Computed values

SevenNet-0 (machine-learned potential) run on CoCuSn6 (R-3, rhombohedral) finished: lowest optical phonon at the zone centre (negative if imaginary) = 28.05 cm⁻¹
rev-vdW-DF2 run on ordered Sn1.5Ge3.5Pb (Cm, monoclinic) finished: formation energy = 0.17 eV/atom
DFT-PBEsol run on Mg2TaN3 (C2/c, monoclinic), uniaxial strain ∥ [010]: +0.75% finished: mean electron effective mass = 0.57 m_e
evGW0@r2SCAN run on Cs2NaCrF6 (Fm-3m, cubic) finished: computed band gap = 7.94 eV
DFT-PBEsol run on Y2ScInO6 (R-3, rhombohedral) finished: computed band gap = 4.10 eV
MACE-MPA-0 (machine-learned potential) run on CrAg3Te4 (P-43m, cubic) finished: formation energy = -0.06 eV/atom
DFT (r2SCAN) run on PX-phase PbTiO3 finished: lattice constant a = 12.47 Å, lattice constant c = 3.790 Å, density = 6.833 g/cm³, mean distance to the nearest neighbour = 1.918 Å; vs experiment: a = 12.385, c = 3.82 Å (293 K, synchrotron powder diffraction); PbTiO3 (P4mm): density = 7.9 g/cm³ (single crystal)
DFT (r2SCAN) run on Ir3RuCu2 (P4mm, tetragonal) finished: volume = 13.3 Å³/atom
DFT-PBEsol run on Ag5Al6 (Immm, orthorhombic), at a pressure of 6 GPa finished: longest distance from Al to its first shell of neighbours = 3.145 Å, change in volume = -5.646 %
DFT (r2SCAN) run on Cu2AlBS4 (C2, monoclinic) finished: volume = 16.1 Å³/atom
hybrid DFT (HSE06) run on Ta2Co2AlAs (Pmm2, orthorhombic) finished: energy relative to the I-42d order = 4.245 meV/atom
hybrid DFT (HSE06) run on CdSnGe2P3As (P1, triclinic) finished: density of states within about 0.2 eV of the Fermi level = 0.063 states/eV per atom